DFT results

Crystal	Space group	System	Theory	Theoretical band gap [eV]	measured
Sr4ZrTi3O12	Pmmm, orthorhombic	ε_biax = +1% in the (010) plane	r²SCAN	2.4	-
Cs2Pb2Cl3Br3	P4mm, tetragonal	-	HSE03	2.1	CsPbBr1.5Cl1.5 (alloy, Pnma): band gap = 2.6 eV (diffuse reflectance)
LiTl2InF6	Fm-3m	+2% uniaxial strain along [001], other dimensions held	LDA	3.9	-
SrMnCoAs2	I-4m2, tetragonal	(001) biaxial strain, ε∥ = +1.6%, ε⊥ = 0	LDA	0.0	-
Tl3AsS3	R3m	+2% biaxial strain in the (11-20) plane	HSE06@PBE	1.4	-
lanthanum orthotantalate (LaTaO4)	P2/c, monoclinic	at the lattice parameters of YTaO4	HSE06@PBE	6.0	-
Y2ScGaN4	P4mm	-	r²SCAN0	2.4	-
ordered ZrS1.5Se0.5	-	ultrathin sheet, at the lattice parameters of Sn2S3Se	PBE	0.8	-
GaAlO3	Cm, monoclinic	under uniaxial strain of +1.6% in the [001] direction	PBEsol	3.1	GaAlO3 (alloy, R-3c): band gap = 6.45 eV (film, XPS energy-loss onset)
h-boron nitride	-	ε_biax = +0.75% in the (0001) plane	GW (G₀W₀@PBE)	4.8	unstrained BN (hexagonal, P63/mmc): band gap = 5.97 eV (bulk)
Ag2SnBr6	Fm-3m, cubic	-	r²SCAN+D3(BJ)	1.1	-
NaCl-type magnesium telluride	-	-	LDA	0.4	MgTe (F-43m): band gap = 3.5 eV (quoted in the Experimental column of Table 1)
wurtzite CdTe	P63mc	at 1.5 GPa	HSE06@PBE	1.4	CdTe (P63mc): band gap = 1.47 eV (film, UV-Vis absorption)
ordered Sc0.5Al0.5N	P3m1, trigonal	P = 12 GPa	PBE	3.3	-
ordered Ge0.25Si0.75	P-4m2, tetragonal	-	HSE06@PBE	0.9	-
Cs2Pb2Cl3IBr2	Pmm2, orthorhombic	ε_biax = +2% in the (001) plane	r²SCAN	2.0	-
ordered Cd0.5Zn0.5S	P3m1, trigonal	-	PBEsol	1.3	-
SrFCl	P4/nmm	-	HSE06@PBE	7.3	-
HfZr2WC4	Cm, monoclinic	-	PBEsol	0.0	-
MgAgHgSn	F-43m, cubic	-	revPBE+D3(BJ)	0.0	-
SnTeO4	Cmmm, orthorhombic	P = 5 GPa	GW (G₀W₀@PBE)	1.3	-
SrZrNi4Si4	P4mm	-	PBEsol	0.0	-
W2MoReS8	P3m1, trigonal	+3% shear deformation between [1-100] and [0001]	rVV10	0.0	-
ordered Mg0.5Zn0.5Se	R-3m, rhombohedral	under uniaxial strain of +1% in the [0001] direction	HSE06@PBE	1.1	-
CdZn5S4Se2	P3m1, trigonal	-	HSE06@PBE	2.3	-
InAuSb2	P3m1, trigonal	-	r²SCAN	0.0	-
NiPt2	Fm-3m, cubic	-	TPSS	0.0	-
HfZr2VO8	Amm2, orthorhombic	-	r²SCAN+rVV10	0.3	-
La3Zr3In2C2	P-4m2, tetragonal	-	r²SCAN	0.0	-
ordered Ba0.5Ca0.5Si2	P2/m, monoclinic	at the lattice parameters of BaSrSi4	PBE	0.0	-
ordered PtGe0.5Si0.5	P2_1/m, monoclinic	-	optB88-vdW	0.0	-
LaSH	P4/nmm, tetragonal	-	r²SCAN+rVV10	0.3	-